{"formula": "Bi2WO6", "sg": "Aea2", "xc": "PET-OMat-S (machine-learned potential)", "volume [Å³/atom]": 14.4, "experimental value": "Bi2WO6 (Pca21): volume = 13.53 Å³/atom (296 K, diffraction)"}
{"formula": "VNO2F6", "sg": "Cmmm, No. 65", "xc": "r²SCAN+D3(BJ)", "remark": "doubtful", "volume [Å³/atom]": 12.3}
{"formula": "V3Ge2Sn", "sg": "Imm2, No. 44", "xc": "PBEsol", "remark": "doubtful: it relaxed to a cell whose proportions differ from the given one's by over 8%; without LO-TO splitting", "highest zone-center phonon [cm-1]": 345}
{"formula": "NiPtGe", "sg": "F-43m", "xc": "SCAN", "density of states within about 0.2 eV of the Fermi level [states/eV per atom]": 0.528, "mean Fermi velocity [10⁵ m/s]": 5.292}